Calculated properties

Q: What does r²SCAN+rVV10 give for orthorhombic Ba3Br7Tl (Cmcm)?
A: The band centre from the valence band top (filled shells, Br 4p) is -1.53 eV.

Q: What does r²SCAN give for rhombohedral La2Ni9Sc (R-3m)?
A: The nearest neighbours (Ni–Ni) is 2.38 Å, the nearest neighbours (Sc–Ni) is 2.82 Å and the nearest neighbours (La–Ni) is 2.85 Å.

Q: What does r²SCAN give for tetragonal Ca3Pt4Sc (P4/mmm)?
A: The mean Bader basin volume (Ca) is 12.5 Å³, the mean Bader basin volume (Sc) is 10.1 Å³ and the mean Bader basin volume (Pt) is 28.1 Å³.

Task: estimate the r²SCAN result for SrZn2GaGe (I4mm) (remark: metallic, and in good metals electrons carry most of the heat).
Answer: electronic thermal conductivity by Wiedemann Franz at 300 K 45 W/(m K), bulk over shear modulus 1.34, longitudinal sound speed 4.58 km/s, transverse sound speed 2.80 km/s, mean sound speed 3.09 km/s, Debye temperature 339 K and minimum lattice thermal conductivity 0.77 W/(m K)

Task: estimate the r²SCAN+rVV10 result for orthorhombic Bi4SrTi3 (Fmmm).
Answer: unscreened plasma energy of free electrons 2.37 eV, least unscreened plasma energy over polarisations 0.53 eV, lowest plasmon 15.54 eV, plasmonic quality −ε1/ε2 at 633 nm 0.00, sunlight absorbed by an opaque piece 48 % and daylight through a 10 nm film 27 %

Task: estimate the r²SCAN result for Sc2Pd2Al (C2/c).
Answer: volume 18 Å³/atom

Q: What does r²SCAN+rVV10 give for PuOCl (R-3m)?
A: The volume is 21 Å³/atom.
In experiments on PuOCl (P4/nmm), the volume is 18.22 Å³/atom (diffraction).

Q: What does r²SCAN give for orthorhombic AlFe6Ti5 (Immm)?
A: The unscreened plasma energy of free electrons is 3.28 eV, the least unscreened plasma energy over polarisations is 2.93 eV, the lowest plasmon is 16.04 eV, the sunlight absorbed by an opaque piece is 45 %, the daylight through a 10 nm film is 11 % and the width of hyperbolic range is 0.00 eV.

Q: What does r²SCAN shifted to the HSE06 gap give for orthorhombic CsF6ScSr (Imma)?
A: The refractive index at 589 nm (along a) is 1.45, the refractive index at 589 nm (along b) is 1.47 and the refractive index at 589 nm (along c) is 1.47.

Q: What does r²SCAN+rVV10 give for orthorhombic AlBr5Na2 (Cmcm)?
A: The theoretical least direct gap is 3.55 eV.

Q: What does r²SCAN give for SrNiZnGa (R3m)?
A: The nearest neighbours (Ni–Ga) is 2.44 Å, the nearest neighbours (Ni–Zn) is 2.53 Å and the nearest neighbours (Sr–Ni) is 3.02 Å.

Q: What does r²SCAN+U give for triclinic CaNpO8Se2 (P-1)?
A: The mean Bader charge (Ca) is 1.67 e, the mean Bader charge (Np) is 2.93 e, the mean Bader charge (Se) is 2.09 e and the mean Bader charge (O) is -1.10 e.

Q: What does r²SCAN give for Ba2NpF8 (C2/m)?
A: The magnetisation is 0.20 T.

Task: estimate the r²SCAN result for tetragonal Ba4GaMg3 (P4/mmm).
Answer: absorption of a small sphere in water (400 to 700 nm) 30 μm²/μm³ and absorption of a small sphere in water (700 to 1350 nm) 9.4 μm²/μm³

Task: estimate the r²SCAN result for tetragonal Au3Ge4La2Mg (P-4m2).
Answer: absorption of a small sphere in water (400 to 700 nm) 14 μm²/μm³ and absorption of a small sphere in water (700 to 1350 nm) 6.2 μm²/μm³

Q: What does r²SCAN give for berthierite (FeS4Sb2)?
A: The mean Bader charge (Fe) is 1.15 e, the mean Bader charge (Sb) is 1.23 e and the mean Bader charge (S) is -0.90 e.